First-principles data

Q: What does r²SCAN give for Fe(OH)Cl (Cmc21)?
A: The max. atomic moment is 3.37 Bohr magnetons, the μ_0M_s is 0.00 T and the lowest energy among non-FM spin configurations, referenced to FM is -4 meV per magnetic atom.

Q: What does r²SCAN+U give for BaMn3O4 (Cm)?
A: The max. atomic moment is 4.05 Bohr magnetons, the μ_0M_s is 0.00 T and the lowest energy among non-FM spin configurations, referenced to FM is -135 meV per magnetic atom.

Q: What does r²SCAN give for UNpWB6 (P6mm)?
A: The max. atomic moment is 2.46 Bohr magnetons, the μ_0M_s is 0.00 T, the Fermi-level spin polarization magnitude is 0.0 % and the lowest energy among non-FM spin configurations, referenced to FM is -8 meV per magnetic atom.

Q: What does r²SCAN give for K2Ag2F5 (Pmn21) (remark: the magnetic order is undecided)?
A: The max. atomic moment is 0.08 Bohr magnetons, the μ_0M_s is 0.02 T, the Fermi-level spin polarization magnitude is 17 % and the lowest energy among non-FM spin configurations, referenced to FM is 1 meV per magnetic atom.

Task: estimate the r²SCAN+U result for CoF2 (cobaltous fluoride) (C2/m) (remark: the magnetic order is undecided).
Answer: max. atomic moment 2.66 Bohr magnetons, μ_0M_s 0.59 T and lowest energy among non-FM spin configurations, referenced to FM -10 meV per magnetic atom
Experimentally, CoF2 (rutile, P42/mnm) has an ordered moment of 2.57 μB (powder, for Co, neutron diffraction).

Q: What does HSE give for LiMn2FeO4 (Pmn21)?
A: The max. atomic moment is 4.00 Bohr magnetons, the μ_0M_s is 0.60 T and the lowest energy among non-FM spin configurations, referenced to FM is -209 meV per magnetic atom.

Q: What does r²SCAN+U+rVV10 give for LiTl2FeCl6 (R-3m)?
A: The max. atomic moment is 4.06 Bohr magnetons, the μ_0M_s is 0.00 T and the lowest energy among non-FM spin configurations, referenced to FM is -7 meV per magnetic atom.

Q: What does GGA-PBE give for NaMnGa2As (P4/nmm)?
A: The max. atomic moment is 3.40 Bohr magnetons, the μ_0M_s is 0.00 T, the Fermi-level spin polarization magnitude is 0.0 % and the lowest energy among non-FM spin configurations, referenced to FM is -294 meV per magnetic atom.

Task: estimate the r²SCAN result for orthorhombic Ti3Sn.
Answer: max. atomic moment 0.95 Bohr magnetons, μ_0M_s 0.00 T, Fermi-level spin polarization magnitude 0.0 % and lowest energy among non-FM spin configurations, referenced to FM -32 meV per magnetic atom

Q: What does HSE give for CaFeO(AsO4) (C2/c)?
A: The max. atomic moment is 3.88 Bohr magnetons, the μ_0M_s is 0.00 T and the lowest energy among non-FM spin configurations, referenced to FM is -136 meV per magnetic atom.

Task: estimate the r²SCAN result for Fe7Ge (Im-3m).
Answer: max. atomic moment 2.78 Bohr magnetons, μ_0M_s 2.21 T, Fermi-level spin polarization magnitude 13 % and lowest energy among non-FM spin configurations, referenced to FM 235 meV per magnetic atom

Task: estimate the r²SCAN+rVV10 result for GdIrSn (P-62m) (remark: the magnetic order is undecided).
Answer: max. atomic moment 7.09 Bohr magnetons, μ_0M_s 1.34 T, Fermi-level spin polarization magnitude 1 % and lowest energy among non-FM spin configurations, referenced to FM 4 meV per magnetic atom

Task: estimate the r²SCAN result for NaGd(CN2)2 (R-3m).
Answer: max. atomic moment 6.88 Bohr magnetons, μ_0M_s 0.00 T and lowest energy among non-FM spin configurations, referenced to FM -3 meV per magnetic atom

Q: What does r²SCAN+U give for VWO4 (C2/m)?
A: The max. atomic moment is 1.48 Bohr magnetons, the μ_0M_s is 0.00 T and the lowest energy among non-FM spin configurations, referenced to FM is -42 meV per magnetic atom.

Q: What does r²SCAN+rVV10 give for VOF2·H2O (Cm)?
A: The max. atomic moment is 0.72 Bohr magnetons, the μ_0M_s is 0.00 T and the lowest energy among non-FM spin configurations, referenced to FM is -30 meV per magnetic atom.

Q: What does r²SCAN+U give for Rb2MnOF4 (P4/mmm)?
A: The max. atomic moment is 2.38 Bohr magnetons, the μ_0M_s is 0.00 T and the lowest energy among non-FM spin configurations, referenced to FM is -108 meV per magnetic atom.

Q: What does r²SCAN+U give for K2V2O5 (P4/mmm) (remark: the magnetic order is undecided)?
A: The max. atomic moment is 0.85 Bohr magnetons, the μ_0M_s is 0.20 T, the Fermi-level spin polarization magnitude is 100 % and the lowest energy among non-FM spin configurations, referenced to FM is 1 meV per magnetic atom.

Q: What does r²SCAN+U give for NaFeF3 (sodium iron trifluoride) (P-1)?
A: The max. atomic moment is 3.44 Bohr magnetons, the μ_0M_s is 0.72 T and the lowest energy among non-FM spin configurations, referenced to FM is 0.0 meV per magnetic atom.
As measured, NaFeF3 (Pnma) has an ordered moment of 4.246 μB (for Fe, 2 K, neutron powder diffraction).

Task: estimate the r²SCAN result for TlMnF3 (thallium manganese trifluoride) (Pm-3m).
Answer: max. atomic moment 4.22 Bohr magnetons, μ_0M_s 0.00 T and lowest energy among non-FM spin configurations, referenced to FM -41 meV per magnetic atom
Experiment gives it an ordered moment of 4.9 μB (cubic perovskite, for Mn, 4.2 K, neutron diffraction).

Q: What does r²SCAN+U give for TlCrCl3 (C2/c)?
A: The max. atomic moment is 3.47 Bohr magnetons, the μ_0M_s is 0.37 T and the lowest energy among non-FM spin configurations, referenced to FM is 4 meV per magnetic atom.

Task: estimate the r²SCAN result for MnGaAl (I4mm).
Answer: max. atomic moment 3.13 Bohr magnetons, μ_0M_s 0.81 T, Fermi-level spin polarization magnitude 0.0 % and lowest energy among non-FM spin configurations, referenced to FM 73 meV per magnetic atom

Task: estimate the r²SCAN result for MnVO4 (P2/c).
Answer: max. atomic moment 2.90 Bohr magnetons, μ_0M_s 0.82 T, Fermi-level spin polarization magnitude 100 % and lowest energy among non-FM spin configurations, referenced to FM 27.3 meV per magnetic atom

Q: What does PBE+U give for ilmenite-type MnGeO3 (R-3)?
A: The max. atomic moment is 4.17 Bohr magnetons, the μ_0M_s is 0.00 T and the lowest energy among non-FM spin configurations, referenced to FM is -39 meV per magnetic atom.
When it is measured, the ordered moment is 4.6 μB (for Mn, 4.2 K, time-of-flight neutron powder diffraction).

Task: estimate the r²SCAN result for Mn6Ru2Ag (I4/mmm).
Answer: max. atomic moment 3.85 Bohr magnetons, μ_0M_s 0.00 T, Fermi-level spin polarization magnitude 0.0 % and lowest energy among non-FM spin configurations, referenced to FM -315 meV per magnetic atom

Task: estimate the r²SCAN+rVV10 result for AgFeSe2 (R3m).
Answer: max. atomic moment 3.40 Bohr magnetons, μ_0M_s 0.00 T and lowest energy among non-FM spin configurations, referenced to FM -213.4 meV per magnetic atom

Q: What does PBE+U give for MnV2O5 (P-1) (remark: the magnetic order is undecided)?
A: The max. atomic moment is 4.08 Bohr magnetons, the μ_0M_s is 0.80 T and the lowest energy among non-FM spin configurations, referenced to FM is 1 meV per magnetic atom.

Task: estimate the r²SCAN+U result for Mn2CrO6 (Cm).
Answer: max. atomic moment 2.61 Bohr magnetons, μ_0M_s 0.00 T and lowest energy among non-FM spin configurations, referenced to FM -12 meV per magnetic atom

Task: estimate the r²SCAN result for LiAlTcO4 (Imm2).
Answer: max. atomic moment 1.27 Bohr magnetons, μ_0M_s 0.00 T and lowest energy among non-FM spin configurations, referenced to FM -207 meV per magnetic atom

Q: What does r²SCAN give for NaMn2ScO6 (Pmc21)?
A: The max. atomic moment is 2.39 Bohr magnetons, the μ_0M_s is 0.00 T and the lowest energy among non-FM spin configurations, referenced to FM is -43 meV per magnetic atom.

Task: estimate the r²SCAN+U result for Al7CrO10(OH)4 (P1).
Answer: max. atomic moment 2.43 Bohr magnetons, μ_0M_s 0.00 T and lowest energy among non-FM spin configurations, referenced to FM -1 meV per magnetic atom

Task: estimate the r²SCAN+U result for Co5O8 (R-3m).
Answer: max. atomic moment 2.36 Bohr magnetons, μ_0M_s 0.00 T and lowest energy among non-FM spin configurations, referenced to FM -25 meV per magnetic atom

Q: What does r²SCAN give for MnHf3N4 (Pm-3m)?
A: The max. atomic moment is 3.96 Bohr magnetons, the μ_0M_s is 0.00 T, the Fermi-level spin polarization magnitude is 0.0 % and the lowest energy among non-FM spin configurations, referenced to FM is -14 meV per magnetic atom.